Calculations on ordered NiGe0.625Si0.375 in #6 with DFT-r2SCAN yield a density of states within about 0.4 eV of the Fermi level of 0.281 states/eV per atom.

Calculations on a 2D form of TaSn2S5Se in #8 (layer count 1) with DFT-PBE (remark: doubtful) yield a work function of 5.66 eV.

As measured, CaRuO3 (Pnma) has a = 5.531, b = 7.646, c = 5.341 Å (diffraction, on the paper's own axes). Calculations on CaRuO3 in #62 with DFT-PBEsol yield a lattice constant a of 5.535 Å, a lattice constant b of 7.591 Å, a lattice constant c of 5.277 Å, a density of 5.665 g/cm³, a mean distance to the nearest neighbour of 2.037 Å and a shortest distance between two atoms of 1.974 Å.

Calculations on CoNi2Si6 in #164 with PET-OMat-S (machine-learned potential) yield a formation energy of -0.41 eV per atom.

With BLYP, we obtain for FeCo2NiB2(110) in #42 (d_slab = 5.4 Å) a density of states within about 0.2 eV of the Fermi level of 0.786 states/eV per atom, a spin polarisation near the Fermi level of -47.38 % and a largest spin moment on one atom of 2.699 μB.

With DFT-PBE, we obtain for Co substituting for Ru in marcasite-type RuP2 in Pnnm (25% Co) a net spin moment of the cell of 0.960 μB and a largest spin moment on one atom of 0.575 μB.

Calculations on a 2D form of SnPtSSe3 with DFT-PBEsol (remark: doubtful) yield an electron affinity of 4.79 eV.

Experimentally, SnSO4 (Pnma) has a volume of 13.87 Å³/atom (diffraction). With rev-vdW-DF2, we obtain for SnSO4 in #62 a volume of 13.7 Å³ per atom.

Experimentally, FeSe2 (Pnnm) has a = 4.789, b = 5.777, c = 3.579 Å (148 K, diffraction, on the paper's own axes) and a density of 7.134 g/cm³ (300 K). Calculations on marcasite-type FeSe2 in #58 with DFT-r2SCAN (remark: doubtful) yield a lattice constant a of 4.782 Å, a lattice constant b of 5.759 Å, a lattice constant c of 3.583 Å, a density of 7.196 g/cm³, a mean distance to the nearest neighbour of 2.361 Å and a shortest distance between two atoms of 2.361 Å.

With GFN1-xTB (tight binding), we obtain for InGaAl10As12 in #38 a bulk modulus of 66 GPa.

Calculations on a (110)-oriented film of CoFe (thickness of about 12 Å, with substitution of the outermost Fe by Mn) with DFT-PBE yield a density of states at the Fermi level of 0.573 states/eV per atom, a spin polarisation near the Fermi level of -16.58 % and a largest spin moment on one atom of 3.296 μB.

With DFT-PBE, we obtain for the As_P[0] defect (site 1 of 5) in Ga4Al4P5As3 in #8 (32-atom cell, chemical potentials of the pure elements) (remark: doubtful: it includes the strain energy of another functional's geometry) a formation energy of 0.28 eV.

In the lab, Mg3Bi2 (P-3m1) shows a formation enthalpy of -36.5 kcal/mol. Calculations on trigonal Mg3Bi2 with MACE-MPA-0+D3(BJ) (machine-learned potential) yield a formation energy of -0.19 eV per atom.

When bulk InGaS3 (P61) is measured, the band gap is 2.73 eV (imaging spectroscopic ellipsometry). Calculations on InGaS3(11-20) in #161 (d_slab = 12.7 Å) with optB88-vdW yield a theoretical smallest direct gap of 1.383 eV.

Calculations on Sr2CuO4(001) in #139 (d_slab = 18.1 Å) with PBE+D3(BJ) yield a work function of 3.84 eV.

With HSE06@PBE, we obtain for RbO(100) in #71 (d_slab = 12.5 Å) an ionization potential of 3.29 eV.